DFT results

HSE run on CoIn₂SnBi in P3m1 (remark: without LO-TO splitting) finished: highest Γ-point phonon frequency = 206 cm-1
r²SCAN run on V₂TiSiC₄ in P3m1, uniaxially strained by +2.25% along [0001] (remark: without LO-TO splitting) finished: highest Γ-point phonon frequency = 726 cm-1
r²SCAN run on ordered Ba₀.₂₅Sr₀.₇₅NiSi in I4mm, at 4 GPa (remark: without LO-TO splitting) finished: highest Γ-point phonon frequency = 342 cm-1
PBEsol+D3(BJ) run on Te in P3121, +1% uniaxial strain along [0001] (remark: doubtful: it relaxed to a cell whose proportions differ from the given one's by over 8%; without LO-TO splitting) finished: highest Γ-point phonon frequency = 122 cm-1; vs expt.: unstrained Te (P3221): highest zone-centre phonon 141 cm⁻¹ (Raman at room temperature)
HSE run on MgGeSb2 in I-42d, at 1.5 GPa (remark: without LO-TO splitting) finished: highest Γ-point phonon frequency = 271 cm-1
r²SCAN run on Ta₄AlW₅ in P4/mmm (remark: without LO-TO splitting) finished: highest Γ-point phonon frequency = 349 cm-1
SevenNet-0+D3(BJ) (machine-learned potential) run on ZnTe in P6₄22 (remark: without LO-TO splitting) finished: highest Γ-point phonon frequency = 179 cm-1; vs expt.: ZnTe (zinc blende, F-43m): highest zone-centre phonon 177 cm⁻¹ (single crystal, 300 K, off-resonance Raman)
GGA-PBEsol run on L12 TaCo₃ in Pm3̄m, ε_biax = +0.75% in the (001) plane (remark: without LO-TO splitting) finished: highest Γ-point phonon frequency = 262 cm-1
HSE run on IrPS in P2₁3 (remark: without LO-TO splitting) finished: highest Γ-point phonon frequency = 493 cm-1
r²SCAN run on ordered CdS₀.₂₅Se₀.₅Te₀.₂₅ in R3m, (101̄0) in-plane biaxial strain of +2%, no out-of-plane cell relaxation (remark: without LO-TO splitting) finished: highest Γ-point phonon frequency = 258 cm-1
GGA-PBEsol run on CaPtSn in P4/nmm (remark: without LO-TO splitting) finished: highest Γ-point phonon frequency = 197 cm-1
HSE run on ordered Mg₁.₅Zn₀.₅SiO₄ in Cm, uniaxially strained by +1% along [001] (remark: without LO-TO splitting) finished: highest Γ-point phonon frequency = 878 cm-1
PET-OMat-S (machine-learned potential) run on AuIn₃As₂Te₂ in P4̄m2, at 2 GPa (remark: without LO-TO splitting) finished: highest Γ-point phonon frequency = 210 cm-1
LDA run on AgHSe in Aem2 (remark: without LO-TO splitting) finished: highest Γ-point phonon frequency = 2124 cm-1
MACE-MPA-0 (machine-learned potential) run on PbB₂SnO₆ in R3̄ (remark: without LO-TO splitting) finished: highest Γ-point phonon frequency = 1156 cm-1
r²SCAN run on Hf₂Pd₃Ag in P4mm, uniaxial [001] strain of +1%, laterally clamped (remark: without LO-TO splitting) finished: highest Γ-point phonon frequency = 180 cm-1